Simulation summary

Crystal	Symmetry	Case	experimental value	Theory	Result
Cu6SbAsSe8	Amm2	-	-	r²SCAN	density 5.697 g/cm³; mean distance to the nearest neighbour 2.408 Å; lattice constant a 7.931 Å; lattice constant b 7.943 Å; lattice constant c 11.20 Å; mean distance from Sb to its 4 nearest neighbours 2.589 Å
ordered InTe$_{0.25}$S$_{0.75}$	-	2D slab	-	GGA-PBE	mean distance to the nearest neighbour 2.592 Å; height between the outermost atoms 5.514 Å; lattice constant a 4.029 Å; lattice constant b 6.933 Å; mean distance from Te to its 3 nearest neighbours 2.824 Å; mean distance from S to its 3 nearest neighbours 2.566 Å
C54 TiGe$_{2}$	-	-	a = 8.618, b = 5.037, c = 8.796 Å (powder XRD, on the paper's own axes), density = 6.69 g/cm³ (TiSi2 type, X-ray)	DFT-LDA	lattice constant a 4.949 Å; lattice constant b 8.452 Å; lattice constant c 8.651 Å; density 7.090 g/cm³; mean distance to the nearest neighbour 2.585 Å; shortest distance between two atoms 2.585 Å
epsilon-Ag3Sn	Pmmn	(100) surface, 4.9 Å film	bulk Ag3Sn (Pmmn): band gap = 0 eV (a metal, no gap)	r2SCAN+D3(BJ)+SOC	calculated band gap 0.00 eV